First-principles data

Within HSE06+D3(BJ), Pt2NbS3Se3 (Cm, No. 8) is found to have a formation energy from the elements of -0.6 eV/atom.

Within r²SCAN+D3(BJ), Cu3Ru2 (I4/mmm, No. 139) is found to have a formation energy from the elements of 0.3 eV/atom.

HfZrTa4 (F-43m) was studied in PET-OMat-S (machine-learned potential), where its formation energy from the elements equals 0.1 eV/atom.

Within PET-OMat-S (machine-learned potential), PdCaF6 (Fm-3m, No. 225) (+3% (111) biaxial strain) is found to have a volume of 19 Å³ per atom. When unstrained PdCaF6 (R-3) is measured, the volume is 14.18 Å³/atom (diffraction).

Within BEEF-vdW, 2H-tantalum disulfide (P63/mmc, No. 194) (-1.5% strain applied along the [11-20] axis) is found to have a lowest ω_opt(Γ) (< 0 if imaginary) of 12.17 1/cm.

Cs2ZnTiTe4 (I-42m) was studied in r²SCAN, where its formation energy from the elements equals -1.0 eV/atom.

WHf2N (Immm, No. 71) was studied in optB86b-vdW (remark: doubtful: it includes the strain energy of another functional's geometry), where its formation energy from the elements equals -0.7 eV/atom.

Within PBEsol+DMFT, Ca3Fe2PbO9 (P-3m1) (on the lattice of Ba3Fe2PbO9) is found to have a calculated electronic band gap of 0.0 eV.

Within HSE, chalcopyrite zinc germanium phosphide (I-42d, No. 122) (+1% (110) biaxial strain) is found to have a lowest ω_opt(Γ) (< 0 if imaginary) of 100.8 1/cm.

Rb2TiBr6 (Fm-3m) was studied in r²SCAN, where its formation energy from the elements equals -1.8 eV/atom. In experiments on Rb2TiBr6 (Fm-3m), the formation enthalpy is -1517 kJ/mol.

Zn3Ir2 (P-3m1, No. 164) was studied in PET-OMat-S (machine-learned potential), where its volume equals 16 Å³ per atom.

LiZrPdIn (F-43m) was studied in GGA-PBEsol (remark: without LO-TO splitting), where its highest Γ-point phonon frequency equals 381 1/cm.

Within DFT-LDA, L21 Co2MnSi (-1% (001) biaxial strain) is found to have an electronic density of states near the Fermi level (within about 0.2 eV) of 0.376 states/eV per atom, a mean Fermi speed of 4.308 10⁵ m/s, a spin polarisation in the vicinity of the Fermi level of 61.37 % and a largest local magnetic moment (spin contribution) of 2.807 Bohr magnetons. When unstrained Co2MnSi (Heusler, Fm-3m) is measured, the ordered moment is 3.57 μB (for Mn).

ZnAu (Pmma, No. 51) (in the AuAg lattice) was studied in HSE12, where its calculated electronic band gap equals 0.0 eV. As measured, unstrained ZnAu (CsCl type, Pm-3m) has a band gap of 0 eV (a metal, no gap).

Within PET-OMAD-S (machine-learned potential), VPdNi2Ge2 (P4mm) (at 5 GPa) is found to have a lowest ω_opt(Γ) (< 0 if imaginary) of 89.30 1/cm.

Mg2AgCa3 (P4/mmm, No. 123) was studied in LAK, where its electronic density of states near the Fermi level (within about 0.2 eV) equals 0.743 states/eV per atom.

Ti2InAlC (P4/mmm) was studied in MS2 (remark: doubtful: it includes the strain energy of another functional's geometry), where its formation energy from the elements equals -0.4 eV/atom.

Within r²SCAN, Al3AuP4 (P3m1, No. 156) is found to have an electronic density of states near the Fermi level (within about 0.2 eV) of 0.280 states/eV per atom.

AlZnPd2 (Fm-3m, No. 225) was studied in HSE, where its volume equals 14 Å³ per atom.

Within r²SCAN, Al2PdRu (Fm-3m, No. 225) is found to have a ρ(300 K) of 8 μΩ-cm.

Rh2W5Ta (P-4m2, No. 115) was studied in HSE (remark: doubtful: it includes the strain energy of another functional's geometry), where its formation energy from the elements equals 0.0 eV/atom.

trimanganese silicide (Mn3Si) (Fm-3m, No. 225) was studied in HISS, where its electronic density of states near the Fermi level (within about 0.2 eV) equals 0.423 states/eV per atom, its spin polarisation in the vicinity of the Fermi level equals -60.96 % and its largest local magnetic moment (spin contribution) equals 4.333 Bohr magnetons. When it is measured, the ordered moment is 1.72 μB (D0_3, for Mn, 4.2 K, C site).

GaInZrSc (P4mm, No. 99) was studied in r²SCAN, where its cell length a equals 3.096 Å, its cell parameter along the c axis equals 8.462 Å, its calculated density equals 6.568 g/cm^3 and its average nearest-neighbor distance equals 2.960 Å.

TiPtAl2 (P4/mmm) (on the lattice of TiCuAl2) was studied in WC, where its electronic density of states near the Fermi level (within about 0.2 eV) equals 0.502 states/eV per atom and its mean Fermi speed equals 4.743 10⁵ m/s.